Calculated properties

Formula, Symmetry, System, Method, Result, observed
SnNi2Ce2, "Immm, No. 71", -, GGA-PBEsol, a 4.386 angstrom; b-axis lattice constant 5.764 angstrom; lattice constant c 7.711 angstrom; density 8.796 g/cm3; ⟨dNN⟩ 2.681 angstrom; closest atom–atom distance 2.474 angstrom, "a = 4.381, b = 5.728, c = 8.57 Å (orthorhombic W2CoB2-type, 300 K, powder X-ray diffraction, on the paper's own axes)"
Hf2CrN3, I4/mmm, -, r²SCAN, a 3.165 angstrom; lattice constant c 13.22 angstrom; density 11.31 g/cm3; ⟨dNN⟩ 2.128 angstrom; closest atom–atom distance 2.082 angstrom, -
SiGe, "Pmmn, No. 59", "aluminum on the silicon site, 1/16 substitution", r²SCAN, a 3.901 angstrom; b-axis lattice constant 6.500 angstrom; lattice constant c 6.795 angstrom; ⟨d⟩ from the doped site to its 4 NNs 2.444 angstrom; change in average atomic volume 0.795 %, -
Zn4Mg4S5Se3, "P3m1, No. 156", "phosphorus on the selenium site (site 3 of 3), 1/9 substitution", r²SCAN, a 3.962 angstrom; lattice constant c 26.21 angstrom; ⟨d⟩ from the doped site to its 4 NNs 2.496 angstrom; change in average atomic volume -0.220 %, -
In2Ag2Au3, "C2/m, No. 12", -, GGA-PBEsol, a 13.08 angstrom; b-axis lattice constant 3.087 angstrom; lattice constant c 7.160 angstrom; density 13.17 g/cm3; ⟨dNN⟩ 2.804 angstrom; lattice angle β of the conventional cell 115.3 deg, -
Ni3P, P1, "S substituting for P, 1 in 8", r²SCAN, a 4.330 angstrom; b-axis lattice constant 6.638 angstrom; lattice constant c 6.642 angstrom; ⟨d⟩ from the doped site to its 9 NNs 2.286 angstrom; change in average atomic volume 0.243 %, -
AlZr3S, "Cmcm, No. 63", -, r²SCAN, a 3.532 angstrom; b-axis lattice constant 12.12 angstrom; lattice constant c 9.424 angstrom, -
L12 TaCo3, Pm-3m, "Pb substituting for Ta, 1 in 8", r²SCAN, a 3.616 angstrom; ⟨d⟩ from the doped site to its 12 NNs 2.610 angstrom; change in average atomic volume 1.337 %, -
AgBa2B2O6, "C2/m, No. 12", "germanium on the boron site, 1/6 substitution", r²SCAN, a 10.95 angstrom; b-axis lattice constant 5.266 angstrom; lattice constant c 6.494 angstrom; ⟨d⟩ from the doped site to its 3 NNs 1.733 angstrom; change in average atomic volume 5.468 %, -
RhScSr3O6, "R-3c, No. 167", "indium on the strontium site, 1/12 substitution", r²SCAN, a 9.681 angstrom; lattice constant c 11.01 angstrom; ⟨d⟩ from the doped site to its 8 NNs 2.651 angstrom; change in average atomic volume -0.090 %, -
Cu4In3AlSe8, P1, "Ge substituting for In (site 3 of 3), 1 in 6", r²SCAN, a 5.736 angstrom; b-axis lattice constant 7.036 angstrom; lattice constant c 10.78 angstrom; ⟨d⟩ from the doped site to its 4 NNs 2.572 angstrom; change in average atomic volume -0.304 %, -
Al12W, "Im-3, No. 204", "titanium on the aluminum site, 2.08% Ti substitution", r²SCAN, a 7.543 angstrom; ⟨d⟩ from the doped site to its 11 NNs 2.814 angstrom; change in average atomic volume 0.173 %, -
ScPd2Cu, I4/mmm, -, r²SCAN, a 4.069 angstrom; lattice constant c 7.326 angstrom; density 8.801 g/cm3; ⟨dNN⟩ 2.737 angstrom; closest atom–atom distance 2.737 angstrom, -
Ca6Pd5, C2/m, -, r²SCAN, a 8.595 angstrom; b-axis lattice constant 14.88 angstrom; lattice constant c 4.953 angstrom, -
VW2, I4/mmm, -, r²SCAN, a 3.105 angstrom; lattice constant c 9.281 angstrom, -
BiCaO3, "P2_1/c, No. 14", -, HSE, a 5.739 angstrom; b-axis lattice constant 5.992 angstrom; lattice constant c 10.08 angstrom; density 6.902 g/cm3; ⟨dNN⟩ 2.167 angstrom; lattice angle β of the conventional cell 124.5 deg, -
Rh2HfY2, "P4/mbm, No. 127", -, r²SCAN, a 7.029 angstrom; lattice constant c 4.366 angstrom; density 8.655 g/cm3; ⟨dNN⟩ 2.779 angstrom; closest atom–atom distance 2.713 angstrom, -
BiSn3Cu4, "Pmm2, No. 25", -, r²SCAN, a 4.208 angstrom; b-axis lattice constant 5.042 angstrom; lattice constant c 7.295 angstrom, -
Ruddlesden–Popper V2Sr3O7, -, -, r²SCAN, a 3.809 angstrom; lattice constant c 20.28 angstrom, "a = 3.839, c = 20.262 Å (single crystal, single-crystal diffraction)"
Ga4InAs4Sb, "Imm2, No. 44", "tellurium on the antimony site, 1/5 substitution", r²SCAN, a 4.148 angstrom; b-axis lattice constant 4.133 angstrom; lattice constant c 29.46 angstrom; ⟨d⟩ from the doped site to its 4 NNs 2.711 angstrom; change in average atomic volume 0.909 %, -
Al5InN3As3, "Cm, No. 8", "germanium on the arsenic site (site 2 of 3), 1/9 substitution", r²SCAN, a 13.03 angstrom; b-axis lattice constant 3.646 angstrom; lattice constant c 8.705 angstrom; ⟨d⟩ from the doped site to its 4 NNs 2.425 angstrom; change in average atomic volume -0.232 %, -
La2Ir4AsP3, P-4m2, -, r²SCAN, a 4.221 angstrom; lattice constant c 9.760 angstrom, -
PdBaSi, "P2_13, No. 198", "germanium on the silicon site, 1/8 substitution", r²SCAN, a 6.715 angstrom; ⟨d⟩ from the doped site to its 3 NNs 2.486 angstrom; change in average atomic volume 0.549 %, -
Pd3Co4, "P3m1, No. 156", "cadmium on the palladium site (site 1 of 6), 16.7% Cd substitution", r²SCAN, a 2.670 angstrom; lattice constant c 29.75 angstrom; ⟨d⟩ from the doped site to its 12 NNs 2.750 angstrom; change in average atomic volume 2.501 %, -